Computed values

Within PBE+U, BaFe2As2O8 in R-3 is found to have a volume of 14.0 Å^3/atom.
Within rev-vdW-DF2, PdWS2Se2 in P2/m is found to have an E_f of -0.32 eV atom⁻¹.
Within r2SCAN, TiTaNbN3 (titanium tantalum niobium nitride) in Imm2 (+1.2% (010) biaxial strain) is found to have a cell parameter a of 3.097 angstrom, a b-axis length of 4.320 angstrom, a length of lattice vector c of 9.450 angstrom, a calculated density of 9.555 g/cm3, a mean distance to the closest neighbouring atom of 2.138 angstrom and a shortest Ta–neighbor distance in the first coordination shell of 2.173 angstrom.
SnSi3C4 in P-43m was studied in PET-MAD-S 1.6 (machine-learned potential), where its estimated Vickers hardness (empirical correlation) equals 23.66 GPa, its longitudinal sound speed in the polycrystalline material equals 9.462 km s⁻¹, its transverse sound velocity v_t of the polycrystalline aggregate equals 5.922 km s⁻¹ and its θ_D from elastic constants equals 856.3 K.
Within PBE, Ca3ZnF8 (calcium zinc fluoride) in Cmmm (-1.2% (100) biaxial strain) is found to have a volume of 15.2 Å^3/atom.
A sheet of Al4TeSe2S was studied in PBE (remark: doubtful), where its CBM depth below vacuum equals 3.90 eV.
Fe3Se4 (iron selenide) in C2/m (FM state) was studied in PBEsol, where its b-axis length equals 3.431 angstrom, its length of lattice vector c equals 5.920 angstrom, its calculated density equals 7.525 g/cm3, its mean distance to the closest neighbouring atom equals 2.345 angstrom and its conventional unit-cell parameter β equals 117.0 °. Experimentally, Fe3Se4 (C2/m) has b = 3.532 Å (powder, diffraction, on the paper's own axes). Experimentally, Fe3Se4 (monoclinic, pseudo NiAs type, C2/m) has a density of 6.52 g/cm³ (powder, 293 K, X-ray density from cell, neutron diffraction).
Within PBEsol, ZrGe2N4 in R3m is found to have a conduction-band effective mass of 0.13 m_0.
Within PBE+D3(BJ), InGa3Te4 (indium gallium telluride) in P3m1 is found to have a volume of 31.1 Å^3/atom.
As2Te3 in C2/m was studied in r²SCAN+rVV10, where its volume equals 29.2 Å^3/atom. Measurements on it find a volume of 28.45 Å³/atom (diffraction).
InGaSc2N4 (indium gallium scandium nitride) in P-42m was studied in PBE (remark: without LO-TO splitting), where its maximum zone-center phonon frequency (no LO-TO splitting) equals 620 cm⁻¹.
Within WC, MgGeN2 in R-3m is found to have a theoretical band-gap energy of 2.06 eV. When MgGeN2 (Pna21) is measured, the band gap is 4.28 eV (film, optical transmittance).
Within HSE06@PBE, SiPBr in Ima2 (uniaxial strain ∥ [001]: +3%, transverse dimensions constant) is found to have a theoretical smallest direct gap of 2.002 eV.
Within PBE, a free-standing 2D crystal of WSeTe (in-plane strain: +1.5%, biaxial) is found to have an E_strained − E_unstrained of 5.594 meV atom⁻¹ and an average in-plane stress σ_2D (+ tensile, − compressive) of 1.705 N/m.
Within PBE, Li5Ni9As7 (lithium nickel arsenide) in P-6 is found to have a cell parameter a of 9.361 angstrom and a length of lattice vector c of 3.804 angstrom.
Within r2SCAN, a free-standing 2D crystal of MoPtSe2Te2 (remark: doubtful: a missing or small moment may come from starting with too little spin, or none) is found to have a mean density of states in a window of roughly ±0.2 eV centred on E_F of 0.569 states/eV per atom.
Cs6CuAgO2 (cesium copper silver oxide) in P-6m2 was studied in PBEsol, where its volume equals 37.9 Å^3/atom.
Within PBE, HfZrO4 (hafnium zirconium oxide) in P-4m2 (+1.5% (001) biaxial strain) is found to have an E_strained − E_unstrained of 8.660 meV atom⁻¹ and a mean in-plane normal stress in the tension-positive convention of 8.007 GPa.
SnGeSiN4 in Cm (-1% (001) biaxial strain) was studied in PBE0@PBE, where its theoretical band-gap energy equals 3.04 eV.
Within MACE-MPA-0 (machine-learned potential), BaHfIr6Si4 (barium hafnium iridium silicide) in P6/mmm is found to have an E_f of -0.57 eV atom⁻¹.
Within PET-OMat-S (machine-learned potential), ZrHfN2 in P-6m2 is found to have an E_f of -1.77 eV atom⁻¹.
BaPbSn2O6 (barium lead tin oxide) in Amm2 (-4.5% (100) biaxial strain) was studied in PBEsol, where its E_strained − E_unstrained equals 61.42 meV atom⁻¹ and its mean in-plane normal stress in the tension-positive convention equals -17.36 GPa.
InGaAl2S5O in P1 ((001) biaxial strain, ε_∥ = +3%, ε_⊥ = 0) was studied in HSE06, where its theoretical smallest direct gap equals 2.168 eV.
Within SevenNet-0 (machine-learned potential), Ge2Si3C3Sn2 in R3m is found to have an E_f of 0.30 eV atom⁻¹.
Within PBE, Sn4SiGe3 in Pm is found to have a volume of 29.4 Å^3/atom.
Within CHGNet 0.3.0 (machine-learned potential), SnSi3Ge4 in Cm (ordered Cm structure with 38% unlike-atom pairs) is found to have a volume of 23.8 Å^3/atom.
intermetallic Au2Ni3Sn2 in Cm (uniaxial [010] strain of -1.6%) was studied in r2SCAN, where its mean density of states in a window of roughly ±0.2 eV centred on E_F equals 0.616 states/eV per atom.
Pb2BiTaO6 (lead bismuth tantalum oxide) in R-3 was studied in PBE0@PBE, where its theoretical smallest direct gap equals 3.640 eV.
In2FeF4 in I4/mmm was studied in r²SCAN+rVV10, where its E_f equals -1.93 eV atom⁻¹.
Within LDA, SnSb in P6/mmm (at 3 GPa) (remark: without LO-TO splitting) is found to have a maximum zone-center phonon frequency (no LO-TO splitting) of 150 cm⁻¹.
TaW3S8 (tantalum tungsten sulfide) in Pmm2 (pressurized to 8 GPa) was studied in GFN1-xTB (tight binding), where its volume equals 15.3 Å^3/atom.
Ba2O3 (barium oxide) in I4_1md was studied in PBE, where its calculated density equals 5.423 g/cm3, its mean distance to the closest neighbouring atom equals 2.199 angstrom, its cell parameter a equals 5.470 angstrom, its length of lattice vector c equals 13.21 angstrom and its average O-site bond length (first coordination sphere) equals 2.469 angstrom.